First-principles data

A (11-20) slab of rhombohedral Ti2CSb [R-3m] (film 8.0 angstroms in thickness) was studied in r2SCAN, where its E_vac − EF equals 4.0 eV.
A neutral Nd vacancy in NdIrSi3 [I4mm] (25-atom cell, from the pure elements) was studied in PBEsol, where its ΔEf equals 4.7 eV.
Within HSE06, a (100) slab of orthorhombic Ag4Al3 [Immm] (film 7.6 angstroms in thickness) is found to have a calculated band gap of 0.0 eV.
A sulfur substitutional on tellurium (S_Te) in zinc-blende beryllium telluride (1/27 substitution) was studied in PBEsol, where its substitution energy E_sub equals -0.9 eV.
tetragonal SrPd2ZnAl [I-4m2] was studied in r²SCAN+D3(BJ)-ATM, where its density of states within about 0.2 eV of the Fermi energy equals 0.407 states/eV per atom.
A (001) slab of orthorhombic IrPTe [Pbca] (film 6.1 angstroms in thickness) was studied in r²SCAN+SOC, where its VBM depth below vacuum equals 5.2 eV.
Within PBEsol, a neutral chromium vacancy defect (Vac_Cr) in trigonal WMoCrC3 [P3m1] (relative to the pure elements, supercell of 24 atoms) is found to have a ΔEf of 5.9 eV.
Within PBEsol, tetragonal PbB2Se4 [I422] is found to have a mean atomic volume of 22 Å³ per atom.
orthorhombic NaAgTe2O7 [Imma] was studied in N12 (remark: doubtful: it includes the strain energy of another functional's geometry), where its E_mix (ref. Ag2Te2O7 and Na2Te2O7, both Imma) equals -4.408 meV/atom.
A hafnium substitutional on tantalum (Hf_Ta) in tetragonal TaRuPd2 [P4/mmm] (1/8 substitution) was studied in PBEsol, where its substitution energy E_sub equals -0.8 eV.
TiIrGe [P-62m] was studied in PBEsol+DMFT, where its largest lasting magnetic moment of any d shell in the paramagnetic regime equals 0.160 μB, its max. d-shell μ_inst equals 1.603 μB and its mass enhancement factor equals 1.151.
Within rVV10, a two-dimensional crystal of monoclinic SbSeO [C2] (layer count 1) is found to have a directionally averaged hole effective mass (harmonic mean) of 0.276 m_0.
Neutral antisite cobalt on the iron sublattice (Co_Fe) in tetragonal MnFe2Co2Ni7 [P-4m2] (relative to the pure elements, supercell of 48 atoms) was studied in PBEsol, where its ΔEf equals 0.3 eV.
Neutral antisite antimony on the arsenic sublattice (Sb_As) (site 3 of 3) in tetragonal In8As7Sb [P-4m2] (calculated in a cell of 32 atoms) was studied in HSE06, where its calculated maximum gap around the Fermi energy equals 0.254 eV and its calculated electronic gap between occupied and empty levels equals 0.254 eV.
Within r2SCAN, a neutral Al-on-Sb antisite (next to 1 Al and 3 In) in InAl5P4Sb2 [P3m1] (48-atom cell) (remark: doubtful: the average over energy may be far from the value at the Fermi level itself, and can even change the other way) is found to have a density of states within about 0.4 eV of the Fermi energy of 0.056 states/eV per atom.
A sheet of AsNbO4 [P-1] (2 layers) was studied in r²SCAN+D3(BJ)-ATM, where its directionally averaged hole effective mass (harmonic mean) equals 2.336 m_0.
A phosphorus substitutional on sulfur (P_S) in tetragonal LaSF (lanthanum fluorosulfide) [P4/nmm] (1/8 substitution) was studied in PBEsol, where its total magnetic moment per cell equals 1 μB and its largest single-site spin moment (m_max) equals 0.540 μB.
Within r2SCAN, monoclinic wolframite-type copper tungstate (remark: not the ground state) is found to have a largest single-site spin moment (m_max) of 0.707 μB. As measured, CuWO4 (P-1) has an ordered moment of 0.67 μB (for Cu).
Within r²SCAN+rVV10, a (10-10) slab of trigonal KFeMo2O8 [P-3m1] (film 4.9 angstroms in thickness) is found to have a largest single-site spin moment (m_max) of 2.853 μB.
Within SevenNet-l3i5 (machine-learned potential), a (11-20) slab of rhombohedral YCo2Zn [R3m] (film 4.0 angstroms in thickness) is found to have a surface energy of 1.3 J/m^2.
Within PBEsol, a neutral sulfur vacancy defect (Vac_S) in monoclinic Pb6S2SeTe3 [C2/m] (relative to the pure elements, supercell of 36 atoms) is found to have a ΔEf of 2.2 eV.
The (100) surface of Pt4Ni3Ga [I4/mmm] (5.8 Å film) was studied in PBEsol+DMFT, where its largest lasting magnetic moment of any d shell in the paramagnetic regime equals 0.675 μB, its max. d-shell μ_inst equals 1.070 μB and its mass enhancement factor equals 2.211.
Within r2SCAN, orthorhombic BaPdSe2 [Cmcm] is found to have a B0 of 39 GPa.
Within r²SCAN+D3(BJ), a (010) slab of monoclinic MgBe2Te3 [Cc] (film 12.6 angstroms in thickness) is found to have a VBM depth below vacuum of 5.5 eV.
A neutral lanthanum vacancy defect (Vac_La) (next to 1 Cu, 3 La and 12 Pd) in monoclinic La3Pd8Cu [Cm] (relative to the pure elements, supercell of 36 atoms) was studied in HSE06 (remark: doubtful: it includes the strain energy of another functional's geometry), where its ΔEf equals 2.4 eV.
Within HSE06, cubic V6FeIr [Pm-3] is found to have a formation energy per atom of -0.2 eV/atom.
Within vdW-DF3-opt1, an arsenic substitutional on lead (As_Pb) in rhombohedral Sc3BPb [R-3m] (1/7 substitution) is found to have a substitution energy E_sub of -0.5 eV.
rhombohedral Fe25Ir2 [R3m] (far configuration) was studied in HISS, where its density of states within about 0.4 eV of the Fermi energy equals 0.387 states/eV per atom, its spin polarization near the Fermi level equals -48.13 % and its largest single-site spin moment (m_max) equals 3.071 μB.
Within HSE12s+SOC, a (11-20) slab of trigonal SrCa2Te3 [P-3m1] (film 13.6 angstroms in thickness) (remark: doubtful: it includes the strain energy of another functional's geometry) is found to have a surface energy of 0.6 J/m^2.
Within HSE06, ZrTiO4 [P21] is found to have a calculated band gap of 4.3 eV. In the lab, ZrTiO4 (alloy, Pbcn) shows a band gap of 3.65 eV (diffuse reflectance at room temperature).
A (010)-oriented slab of BeHg4Te5 (~9 Å thick, indexed on the ordered crystal's axes, outermost Te replaced by S) was studied in WC, where its electron affinity (EA) equals 4.8 eV.
Within LDA, a (100) slab of tetragonal V2In [I4/mmm] (film 7.9 angstroms in thickness) is found to have an E_vac − EF of 3.9 eV.